* Ba₃WO₆ [R3̄]: DFT-r2SCAN average volume per atom 18.5 A^3/atom
* In₂GaAlS₆ [P6̄m2]: r2SCAN+D4 calculated E_g 0.85 eV
* SrBiSbO₆ [P312], pressurized to 5 GPa: HSEsol calculated E_g 3.33 eV
* β-SnSe: DFT (LDA) average volume per atom 25.2 A^3/atom; vs expt.: SnSe (Fm-3m): volume 27.27 Å³/atom (diffraction)
* La₂AuCuSe₄ [Pma2], biaxially strained by -1.2% in the (001) plane: DFT-PBEsol average volume per atom 23.1 A^3/atom
* NbWO₄ [Cmmm], -0.8% uniaxial strain parallel to [100]: DFT-PBE calculated E_g 0.00 eV
* Ga3AlN4 [Pm]: DFT-PBEsol minimum first-shell coordination distance d_min of Ga 1.936 Å, d_max from Ga to its first coordination shell 1.962 Å
* La₃Fe₂NiZn [Amm2]: DFT-PBE average volume per atom 21.7 A^3/atom
* Zr₂Br₃Cl₅ [P1]: PBE+D3(BJ) average volume per atom 29.6 A^3/atom
* zinc-blende GaP [F-43m]: DFT-PBEsol direction-averaged optical dielectric constant 10.61, directionally averaged long-wavelength refractive index 3.258, birefringence (n_e − n_o) 0.000; vs expt.: electronic permittivity 9 (zincblende, 298 K), refractive index 3.3 (at 650 nm)
* beta-SiC: AM05 average volume per atom 10.4 A^3/atom; vs expt.: volume 10.35 Å³/atom (diffraction)
* MnTe [R3̄m]: DFT-r2SCAN net spin moment 0.00 Bohr magnetons per atom
* SnSi4C2Ge3 [Cm], +2% biaxial strain in the (001) plane: DFT-r2SCAN calculated E_g 0.00 eV
* In₄S₅Se [C2], pressurized to 2 GPa: HSE06@PBE (remark: doubtful: the step to a band edge, which was taken from another method's bands, may not hold here) calculated E_g 1.01 eV
* BaCuAlH₆ [F4̄3m]: PET-OMat-S (machine-learned potential) (remark: without LO-TO splitting) highest-frequency Γ mode without LO–TO splitting 1269 cm-1
* In₄AlSb₅ [R3m]: SevenNet-l3i5 (machine-learned potential) elastic tensor component C44 11.24 GPa, Poisson's ratio (Voigt–Reuss–Hill average) 0.347, H_V (empirical estimate) 1.972 GPa, aggregate compressional wave velocity V_P 3.289 km/s, transverse elastic wave velocity in the polycrystal 1.591 km/s, elastic Debye temperature θ_D 162.4 K